ReWMo2O12 (I4mm) (+2.4% uniaxial strain along [001], other dimensions held) was studied in GGA-PBEsol, where its uniaxial stress (tension positive) equals 3.148 GPa.
Within MACE-MPA-0 (machine-learned potential), CaPtCdSn (#38) is found to have a bulk elastic modulus of 62 GPa.
Mn3Co3Ni4 (P4mm) was studied in MACE-MPA-0 (machine-learned potential), where its formation energy from the elements equals 0.02 eV atom⁻¹.
Within r²SCAN, LuFe6Ge3Si3 (#187) (↑↓↑↓ spin stacking of (0001) planes) is found to have a net magnetization of 0.00 μB/atom.
TaSiC2 (P63mc) was studied in GGA-PBE, where its minimum optical phonon frequency ω_min at the Γ point (imaginary modes negative) equals 56.37 1/cm.
Measurements on GaS (P63/mmc) find a band gap of 2.5 eV. 2H-gallium(II) sulfide (initially P63/mmc) was studied in PBE+D3(BJ), where its calculated bandgap equals 1.56 eV.
LiGaTaP3 (#40) (lattice fixed to that of LiAlTaP3) was studied in r²SCAN (remark: doubtful: it relaxed to a cell whose proportions differ from the given one's by over 8%), where its average DOS within approximately ±0.4 eV of the Fermi level equals 0.256 states/eV per atom.
Within SevenNet-0 (machine-learned potential), double perovskite ScPb2SbO6 is found to have a cell volume per atom of 13.7 A^3/atom.
Experiment gives BaS (Fm-3m) an electronic permittivity of 4.64 (rock-salt) and a refractive index of 2.155 (at 589 nm). rocksalt barium sulfide was studied in LDA, where its mean clamped-ion dielectric constant equals 5.185, its static refractive index n(0) averaged over directions equals 2.277 and its birefringence (ne − no) equals 0.000.
Within GGA-PBEsol, TlSe-type thallium indium disulfide (#140) (+4.5% [001]/[100] shear strain) is found to have an E_strained − E_unstrained of 1.685 meV atom⁻¹ and a tangential stress of 0.484 GPa.
Within PET-MAD-S 1.6+D3(BJ) (machine-learned potential), ordered Zr0.5Ti0.5O2 (#65) ([001] axis strained uniaxially by -1.5%) is found to have a cell volume per atom of 11.5 A^3/atom.
Within r²SCAN, Cd5ZnS3Se3 (#156) (remark: without LO-TO splitting) is found to have a maximum zone-center phonon frequency (no LO-TO splitting) of 316 1/cm.
Ga2NP (#156) (pressurized to 10 GPa) was studied in GGA-PBEsol, where its relative volume change equals -7.363 %.
Within GGA-PBE, a sheet of AuAlSe2 (+1.5% biaxial strain in its plane) (remark: doubtful) is found to have an electron affinity (EA) of 4.66 eV.
ordered W0.25Mo0.75C (#194) ((0001) biaxial strain, ε = +2.4%) was studied in r²SCAN, where its average DOS within approximately ±0.4 eV of the Fermi level equals 0.377 states/eV per atom, its E_strained − E_unstrained equals 23.99 meV atom⁻¹ and its average in-plane stress (σxx + σyy)/2 (tensile > 0) equals 14.69 GPa.
Li3Al2 (#166) ((0001) biaxial strain, ε = +2%) was studied in RPBE, where its average DOS within approximately ±0.2 eV of the Fermi level equals 0.209 states/eV per atom, its E_strained − E_unstrained equals 4.508 meV atom⁻¹ and its average in-plane stress (σxx + σyy)/2 (tensile > 0) equals 2.224 GPa.
Within GGA-PBE, monoclinic nickel diphosphide is found to have an isotropic shear modulus μ (Hill approximation) of 68.23 GPa, a Hill Young's modulus EH of 169.0 GPa, a Hill-averaged Poisson ratio of 0.238, an aggregate compressional wave velocity VP of 6.670 km/s and a polycrystalline transverse sound velocity of 3.910 km/s.
Within GGA-PBE, Y2Sc5N7 (#166) (remark: doubtful: it includes the strain energy of another functional's geometry) is found to have a formation energy from the elements of -1.82 eV atom⁻¹.
Pt3NiGe2Si2 (#6) was studied in GGA-PBEsol, where its average DOS within approximately ±0.2 eV of the Fermi level equals 0.283 states/eV per atom.
NbMoSe3S (P3m1) (-3% biaxial strain in the (0001) plane) was studied in PBE+D3(BJ), where its lattice strain Δd/d0 of the (0001) planes equals 1.126 %.
TaWCrC (#164) was studied in LDA, where its cell volume per atom equals 12.6 A^3/atom.
Within GGA-PBE, Ba3Ni4Sn8 (#12) is found to have a maximum local spin moment of 0.000 Bohr magnetons.
Within GGA-PBE, Mn2CoNi (#47) ((010) biaxial strain, ε = +2.4%) is found to have a cell volume per atom of 11.5 A^3/atom.
Zr2Nb2WRe (C2/m) was studied in PBE+rVV10L (remark: doubtful: it includes the strain energy of another functional's geometry), where its formation energy from the elements equals -0.17 eV atom⁻¹.